DFT (PBE) gives CaLa2HfO6 [P21/c, monoclinic] an atomic volume of 14.7 Å3/atom.
hybrid DFT (HSE06) gives BaSnF4 [P4/nmm] (-2.4% biaxial strain in the (001) plane, other dimensions held) a computed band-gap energy of 4.36 eV.
MACE-MPA-0 (machine-learned potential) gives TiCd [P4/nmm] an atomic volume of 19.2 Å3/atom. As measured, it has a volume of 18.88 Å³/atom (diffraction).
DFT (r2SCAN) gives HgBr [I4/mmm, tetragonal] (-0.8% strain applied along the [100] axis) (remark: doubtful) a directional harmonic mean hole mass ⟨1/m_h*⟩⁻¹ of 0.716 mₑ.
PBE+SOC predicts that Cs4InVP4 [I222, orthorhombic] (remark: doubtful: it includes the strain energy of another functional's geometry) has a formation enthalpy of -0.57 eV/atom.
DFT (PBE) gives ordered Ga1.5Al0.5NP [P3m1, trigonal] a formation enthalpy of -0.29 eV/atom.
MACE-MPA-0 (machine-learned potential) gives La2CoNiSe6 [R-3] a formation enthalpy of -1.03 eV/atom.
rigid-ion Morse (force field) gives Si2GeO6 [C2, monoclinic] an atomic volume of 13.7 Å3/atom.
DFT (PBEsol) gives ordered Hg0.5Cd0.5Se [P3m1, trigonal] a lowest q = 0 optical phonon frequency ν_opt (minus sign if imaginary) of 24.60 cm^-1.
rev-vdW-DF2 predicts that WV3SeTe7 [Pm, monoclinic] (in the unit cell of WMo3SeTe7) has a N(E) within ~0.4 eV of E_F of 0.738 states/eV per atom.
MACE-MPA-0 (machine-learned potential) predicts that TiVO4 [Cm, monoclinic] (under biaxial strain of +1.2% in the (010) plane) has an E(ε) − E(0) of 2.512 meV atom⁻¹ and an average in-plane stress (tensile positive) of 2.711 GPa.
DFT (PBE) gives Sr2HfRuO6 [C2/m, monoclinic] (+2% biaxial strain in (001), no Poisson relaxation) a mean nearest-neighbour distance of 2.152 Å, a minimum distance from Sr to its nearest neighbors of 2.625 Å and a longest Sr bond length in the first coordination shell of 3.150 Å.
DFT (PBE) gives hexagonal Gd2O2S [P-3m1] a volumetric mass density of 7.247 g cm⁻³, a mean nearest-neighbour distance of 2.434 Å, a cell length a of 3.869 Å, a c of 6.691 Å and a ⟨d_NN⟩ (Gd site, 4-fold coordination) of 2.317 Å. As measured, Gd2O2S (P-3m1) has a density of 7.3 g/cm³ (Tb-activated phosphor) and a = 3.85, c = 6.668 Å (La2O3 type).
revPBE+D3(BJ) gives ordered CdSe0.8Te0.2 [I-4m2, tetragonal] an electron band mass of 0.06 mₑ.
DFT (PBEsol) predicts that YSc4N5 [I4/m, tetragonal] (remark: doubtful) has a C44 of 153.7 GPa, a ν_VRH of 0.197, an aggregate compressional wave velocity V_P of 9.194 km s⁻¹, a v_t (polycrystal) of 5.650 km s⁻¹ and a Debye temperature Θ_D from the average sound velocity of 815.3 K.
DFT-LDA gives an isolated sheet of ReSSe a computed band-gap energy of 0.00 eV.
LAK predicts that In4AlN3P2 [R3m, rhombohedral] (remark: doubtful: it includes the strain energy of another functional's geometry) has a formation enthalpy of -0.22 eV/atom.
PBE+D3(BJ) gives InSe [R3m, rhombohedral] an atomic volume of 29.0 Å3/atom.
DFT (PBE) predicts that monoclinic ZrMo2O8 [C2/c, monoclinic] (under biaxial strain of -3% in the (010) plane) has an electron band mass of 1.89 mₑ.
DFT (r2SCAN) gives HfTaO4 [P21/c, monoclinic] (remark: doubtful) a N(E) within ~0.4 eV of E_F of 0.450 states/eV per atom.
DFT (PBE) predicts that Au2CuGe3 [P-3m1, trigonal] (under biaxial strain of +0.75% in the (0001) plane) has a N(E) within ~0.4 eV of E_F of 0.366 states/eV per atom, an E(ε) − E(0) of 0.778 meV atom⁻¹ and an average in-plane stress (tensile positive) of 0.999 GPa.
PBE0@PBE gives demicheleite-(Cl) (BiSCl) a computed minimum direct band gap of 3.200 eV. When BiSCl (Pnma) is measured, the band gap is 1.89 eV (SbSI type).
DFT (PBEsol) gives CdSnAs2 [R-3m, rhombohedral] a N(E) within ~0.2 eV of E_F of 0.546 states/eV per atom, a mean Fermi velocity ⟨v_F⟩ of 7.867 10⁵ m/s, a VRH shear modulus G of 29.12 GPa, a VRH Young's modulus of 77.14 GPa, a total-energy difference E − E_I-42d of 77.70 meV atom⁻¹ and a ν_VRH of 0.325. As measured, CdSnAs2 (I-42d) has a Young's modulus of 75 GPa.
DFT (PBEsol) gives PbSi5Ge4C2 [Cm] (+1.5% biaxial strain in the (001) plane) an atomic volume of 18.9 Å3/atom.
PET-OMAD-S (machine-learned potential) predicts that PbGeO3 [Cm] (-1% uniaxial strain along [100]) has an E(ε) − E(0) of 0.180 meV atom⁻¹ and an axial stress under uniaxial loading (tensile positive) of -0.375 GPa.
DFT (PBE) predicts that ZnSnO3 [Pnma, orthorhombic] has an electron band mass of 0.15 mₑ.
DFT (PBEsol) gives IrCoNiAl3 [P3m1] a cell length a of 4.107 Å, a c of 5.039 Å, a volumetric mass density of 8.818 g cm⁻³ and a mean nearest-neighbour distance of 2.487 Å.
DFT (PBEsol) gives rocksalt FeO (under biaxial strain of +0.5% in the (001) plane) an atomic volume of 9.6 Å3/atom. When unstrained FeO (Fm-3m) is measured, the volume is 10.12 Å³/atom (298 K, diffraction).
DFT (PBEsol) gives Ga7AlP3As5 [Cm] (+1.6% biaxial strain in the (001) plane) a computed band-gap energy of 0.70 eV.
DFT (PBE) gives an isolated sheet of Sn3V2O8 (in-plane strain: +2.4%, biaxial) a computed band-gap energy of 2.15 eV.
DFT (PBE) predicts that SrCo5In [R-3m, rhombohedral] has a computed lowest unoccupied minus highest occupied band energy on the Brillouin-zone sampling grid (can exceed the band gap, 0 if smaller than 0.1 eV) of 0.00 eV.
PBEsol+D3 predicts that ordered SnS0.5Se1.5 [C2/m, monoclinic] (under biaxial strain of +2% in the (100) plane) (remark: doubtful: the gap is so narrow that the bands may be inverted) has an electron band mass of 0.07 mₑ.